DFT results

| compound | space group | experiment | method | result |
|---|---|---|---|---|
| USi2 | I41/amd | volume = 18.14 Å³/atom (diffraction) | r²SCAN | atomic volume 19 Å^3/atom |
| Co₉Ni | P-3m1 | - | r²SCAN | atomic volume 11 Å^3/atom |
| NaIO₃ | R3m | NaIO3 (Pna21): volume = 14.94 Å³/atom (diffraction) | r²SCAN+rVV10 | atomic volume 17 Å^3/atom |
| Lu2U3O10 | P-1 | - | r²SCAN | net magnetization 0.3 μ_B/atom |